DFT results

| compound | space group | system | functional | remark | result | observed |
|---|---|---|---|---|---|---|
| Be2 Cd1 S5 Zn2 | C2, #5 | - | HSE | - | calculated Eg^dir 3.95 eV | - |
| Ag1 Ca1 Cl1 S1 | Pnma, #62 | - | HSE | - | calculated Eg^dir 2.87 eV; calculated SOC-corrected band gap 2.86 eV | - |
| rubidium tellurate (Rb2TeO4) | C2/m, #12 | - | HSE | - | calculated Eg^dir 4.78 eV; calculated SOC-corrected band gap 4.66 eV; crystal density 3.99 g cm⁻³; energy above the lowest-energy combination of other phases -55 meV/atom | - |
| Cs1 Nd1 Te3 Zn1 | Cmcm, #63 | - | HSE | 4f levels left out | calculated Eg^dir 2.11 eV; calculated SOC-corrected band gap 1.87 eV | - |
| wolframite-type NiMoO4 | P2/c | - | HSE | - | calculated Eg^dir 3.23 eV; calculated SOC-corrected band gap 3.15 eV | band gap = 1.7 eV (polycrystal, 295 K, optical reflectance edge) |
| zirconium pyroarsenate (ZrAs2O7) | P2_1, #4 | - | r²SCAN | - | calculated Eg^dir 4.92 eV | - |
| O3 Se1 Zr2 | P2_1, #4 | - | HSE | - | calculated Eg^dir 3.78 eV; calculated SOC-corrected band gap 3.56 eV | - |
| Mn3(AsO4)2 | P21/c | - | HSE | - | calculated Eg^dir 3.52 eV; crystal density 4.29 g cm⁻³; energy above the lowest-energy combination of other phases -19 meV/atom | - |
| Hg2 O4 Si1 | Fddd, #70 | - | HSE | - | calculated Eg^dir 3.23 eV; calculated SOC-corrected band gap 3.24 eV; crystal density 7.76 g cm⁻³; energy above the lowest-energy combination of other phases 8 meV/atom | - |
| Ca3HfSi2O9 | P21/c | - | HSE | - | calculated Eg^dir 6.57 eV | - |
| Cd1 Ga2 H4 P4 | I-4, #82 | - | HSE | - | calculated Eg^dir 2.96 eV; crystal density 3.21 g cm⁻³; energy above the lowest-energy combination of other phases 10 meV/atom | - |
| strontium pyrotantalate (Sr2Ta2O7) | Fd-3m, #227 | - | HSE | - | calculated Eg^dir 3.08 eV | Sr2Ta2O7 (Cmcm): band gap = 4.6 eV |
| Ga1 Ge1 N4 P1 | R3, #146 | - | HSE | - | calculated Eg^dir 4.91 eV; calculated SOC-corrected band gap 4.83 eV; crystal density 4.76 g cm⁻³; energy above the lowest-energy combination of other phases -74 meV/atom | - |
| vanadium dioxide(M1) | - | no spin | r²SCAN | - | calculated Eg^dir 0.58 eV | - |
| Ba2 Bi1 O6 Sc1 | Fm-3m, #225 | - | HSE | - | calculated Eg^dir 3.49 eV; calculated SOC-corrected band gap 3.50 eV | - |
| RbK3Lu3HfO7N | Pmn21 | - | HSE | - | calculated Eg^dir 4.32 eV | - |